First-principles data

1. NiFe [No. 166]: DFT-PBE net magnetization 1.61 Bohr magnetons per atom [observed: Fe0.5Ni0.5 (alloy, Fm-3m): saturation moment per atom = 1.65 μB (magnetisation)]
2. FeCo₂NiB₂ [No. 42], biaxially strained by -3% in the (100) plane: WC net magnetization 0.67 Bohr magnetons per atom